Simulation summary

Within PBEsol, tetragonal LiCo$_{2}$P$_{2}$ in I4/mmm is found to have a density of states within about 0.2 eV of the Fermi level of 0.547 states/eV per atom, a shear modulus (Hill average) of 72.88 GPa, a Young's modulus (Hill average) of 188.0 GPa, an elastic constant C11 of 252.2 GPa, an elastic constant C12 of 89.30 GPa and an elastic constant C13 of 95.89 GPa. Within BLYP, B2 NiMn in Pm-3m is found to have a density of states within about 0.2 eV of the Fermi level of 0.789 states/eV per atom, a mean Fermi velocity of 3.268 10⁵ m/s, a spin polarisation near the Fermi level of -64.31 % and a largest spin moment on one atom of 3.529 μB. Within SOGGA, tetragonal ScHfSn in P4/nmm is found to have a density of states within about 0.2 eV of the Fermi level of 0.690 states/eV per atom. Within r²SCAN-L, rock-salt zirconium(IV) carbide is found to have a density of states within about 0.2 eV of the Fermi level of 0.143 states/eV per atom. orthorhombic Ca$_{2}$Al$_{3}$ in Fdd2 was studied in r²SCAN+D3(BJ)+SOC, where its density of states within about 0.2 eV of the Fermi level equals 0.465 states/eV per atom. Within HSE06, tetragonal Ba$_{2}$MoO$_{4}$ in I4/mmm is found to have a density of states within about 0.2 eV of the Fermi level of 0.236 states/eV per atom. hexagonal indium mononitride (InN) in P$\bar{6}$m2 was studied in WC, where its density of states within about 0.2 eV of the Fermi level equals 0.247 states/eV per atom and its mean Fermi velocity equals 3.690 10⁵ m/s. hexagonal ordered CdCuSi$_{0.5}$Ge$_{0.5}$ in P$\bar{6}$m2 was studied in PBEsol+U, where its density of states within about 0.2 eV of the Fermi level equals 0.384 states/eV per atom. Within AM05, tetragonal AuCu$_{3}$ in I4/mmm is found to have a density of states within about 0.2 eV of the Fermi level of 0.284 states/eV per atom and a mean Fermi velocity of 10.31 10⁵ m/s. orthorhombic TiAu$_{4}$Al in Cmmm was studied in PBEsol, where its density of states within about 0.2 eV of the Fermi level equals 0.288 states/eV per atom, its shear modulus (Hill average) equals 48.32 GPa, its Young's modulus (Hill average) equals 132.4 GPa, its Poisson's ratio (Hill average) equals 0.370, its longitudinal speed of sound in a polycrystal equals 3.997 km/s and its transverse speed of sound in a polycrystal equals 1.813 km/s. cubic TiVMoPt in F$\bar{4}$3m was studied in optB88-vdW, where its density of states within about 0.2 eV of the Fermi level equals 1.226 states/eV per atom and its mean Fermi velocity equals 2.300 10⁵ m/s. Within r²SCAN, hexagonal TiWAl in P6$_{3}$/mmc is found to have a density of states within about 0.2 eV of the Fermi level of 0.492 states/eV per atom, a Drude plasma energy (mean over directions) of 4.059 eV, a Drude plasma energy (in the basal plane) of 4.394 eV, a Drude plasma energy (along c) of 3.289 eV, a resistivity times mean free path, ρλ (mean over directions) of 14.55 10⁻¹⁶ Ω m² and a resistivity times mean free path, ρλ (in the basal plane) of 12.92 10⁻¹⁶ Ω m². TaAlSi in Fdd2 was studied in HSE12s+SOC, where its density of states within about 0.2 eV of the Fermi level equals 0.242 states/eV per atom. tetragonal Ti$_{4}$CuAg in P4/mmm (lattice fixed to that of Ti$_{4}$AuAg) was studied in r²SCAN, where its density of states within about 0.2 eV of the Fermi level equals 0.592 states/eV per atom. orthorhombic TiCuAl in Imma was studied in BEEF-vdW, where its density of states within about 0.2 eV of the Fermi level equals 0.727 states/eV per atom, its spin polarisation near the Fermi level equals -9.19 % and its largest spin moment on one atom equals 0.777 μB. tetragonal niobium monoarsenide (NbAs) in P4/nmm (lattice fixed to that of HfAs) was studied in HISS, where its density of states within about 0.2 eV of the Fermi level equals 0.566 states/eV per atom and its mean Fermi velocity equals 5.425 10⁵ m/s. trigonal V$_{2}$TiSiC$_{4}$ in P3m1 was studied in WC, where its density of states within about 0.2 eV of the Fermi level equals 0.533 states/eV per atom. Within BLYP, tetragonal Ti$_{4}$WIr$_{3}$ in I4/mmm is found to have a density of states within about 0.2 eV of the Fermi level of 0.610 states/eV per atom. orthorhombic CsAs in Cmcm was studied in LDA, where its density of states within about 0.2 eV of the Fermi level equals 0.452 states/eV per atom. Within HSE06, rhombohedral YNi$_{2}$Ga in R$\bar{3}$m is found to have a density of states within about 0.2 eV of the Fermi level of 0.469 states/eV per atom, a mean Fermi velocity of 6.007 10⁵ m/s, a shear modulus (Hill average) of 44.14 GPa, a Young's modulus (Hill average) of 115.2 GPa, an elastic constant C11 of 202.6 GPa and an elastic constant C12 of 84.76 GPa. Within r²SCAN, rhombohedral SrNiCu$_{2}$ in R3m is found to have a density of states within about 0.2 eV of the Fermi level of 0.454 states/eV per atom and a mean Fermi velocity of 5.500 10⁵ m/s. Within HISS, Y2Ag3 in I4/mmm (on the lattice of Sc2Ag3) is found to have a density of states within about 0.2 eV of the Fermi level of 0.445 states/eV per atom. orthorhombic ZnGa$_{3}$Y$_{4}$ in Imm2 was studied in v2-sregTM, where its density of states within about 0.2 eV of the Fermi level equals 0.740 states/eV per atom. cubic TiCu$_{2}$Al in Fm$\bar{3}$m (under uniaxial strain of +3% in the [110] direction, other dimensions fixed) was studied in r²SCAN, where its density of states within about 0.2 eV of the Fermi level equals 0.413 states/eV per atom, its mean Fermi velocity equals 5.161 10⁵ m/s, its energy relative to the unstrained cell equals 9.453 meV/atom and its uniaxial stress, positive in tension equals 7.357 GPa. tetragonal Y$_{2}$CuZnAs$_{2}$O$_{2}$ in P$\bar{4}$m2 ((110)-plane biaxial strain: +2.4%) was studied in HSE06, where its density of states within about 0.2 eV of the Fermi level equals 0.149 states/eV per atom, its energy relative to the unstrained cell equals 9.132 meV/atom and its mean in-plane stress, positive in tension equals 3.419 GPa. monoclinic molybdenum diarsenide (MoAs$_{2}$) in C2/m (+4.5% uniaxial deformation along [001]) was studied in HSE06, where its density of states within about 0.2 eV of the Fermi level equals 0.102 states/eV per atom, its energy relative to the unstrained cell equals 25.82 meV/atom and its uniaxial stress, positive in tension equals 11.33 GPa. Within rev-vdW-DF2, tetragonal ordered Ti$_{0.5}$Zr$_{0.5}$ in I4/mmm is found to have a density of states within about 0.2 eV of the Fermi level of 1.577 states/eV per atom. Pd5ZnAs in P4/mmm (on the lattice of Pd5ZnP) was studied in r²SCAN, where its density of states within about 0.2 eV of the Fermi level equals 0.340 states/eV per atom. Within r²SCAN, Co2HfSi2 in I4/mmm (+3% biaxial strain in the (100) plane, other dimensions held) is found to have a density of states within about 0.2 eV of the Fermi level of 0.456 states/eV per atom, a Drude plasma energy (mean over directions) of 4.298 eV, a resistivity times mean free path, ρλ (mean over directions) of 13.45 10⁻¹⁶ Ω m², an energy relative to the unstrained cell of 33.04 meV/atom and a mean in-plane stress, positive in tension of 12.58 GPa. Within HSE06, hexagonal SrPdCd in P$\bar{6}$m2 is found to have a density of states within about 0.2 eV of the Fermi level of 0.358 states/eV per atom. In experiments on unstrained Al (Fm-3m), the plasma energy is 14.9 eV, the plasma energy is 12.3 eV (Drude fit to optical data), the plasma energy is 14.8 eV and the product of resistivity and mean free path is 7.6 10⁻¹⁶ Ω m² (single crystal, by Fuchs' model, residual resistivity against thickness). Within WC, aluminium (Al) (-1.2% uniaxial deformation along [111]) is found to have a density of states within about 0.2 eV of the Fermi level of 0.377 states/eV per atom, a mean Fermi velocity of 14.91 10⁵ m/s, a Drude plasma energy (mean over directions) of 12.44 eV, a Drude plasma energy (in the basal plane) of 12.54 eV, a Drude plasma energy (along c) of 12.23 eV and a resistivity times mean free path, ρλ (mean over directions) of 5.003 10⁻¹⁶ Ω m². hexagonal YTaN$_{2}$ in P6$_{3}$/mmc was studied in LDA, where its density of states within about 0.2 eV of the Fermi level equals 0.041 states/eV per atom.